Calculated properties

Formula & Space group & Theory & Result & expt. \\
\hline
CaCu2Si & P63/mmc & r2SCAN & computed band-gap energy 0.00 eV & - \\
Ge4Rh6Zr & #187 & r2SCAN & computed band-gap energy 0.00 eV & - \\
cubic spinel trigermanium tetranitride & - & r2SCAN+rVV10 & density 6.60 g/cc; signed distance to the hull of all other phases (positive above) 77 meV per atom; cohesion energy 4.63 eV per atom & density = 6.57 g/cm³ (γ, spinel) \\
(11-20) Co2Fe2Ge surface & #166 & r2SCAN & work function 4.77 eV & - \\
anticotunnite dilithium oxide & - & r2SCAN & volume per atom 7.6 Å^3/atom & Li2O (Fm-3m): volume = 8.22 Å³/atom (diffraction) \\
AlFe4Zr & #216 & r2SCAN, at 300 K with vibrations & V(300 K) from r2SCAN with phonon contributions 13.83 Å^3/atom & - \\
S2Sc3Se2 & #12 & isotropic Eliashberg theory in r2SCAN & superconducting transition temperature from isotropic Eliashberg theory 0.0 K & - \\
TiWB3 & Cmcm & r2SCAN & formation enthalpy -0.82 eV per atom & - \\
BiSc3Te3 & #11 & r2SCAN+rVV10 & volume per atom 29.3 Å^3/atom & - \\
HgMgS4Zn2 & #82 & r2SCAN & net magnetization 0.00 μB per atom & - \\
InS3Sc & #70 & r2SCAN & ion-clamped dielectric constant (r²SCAN) 7.05 & - \\
(10-12) CdSnTb surface & #194 & r2SCAN & surface energy γ 1.04 J m-2 & - \\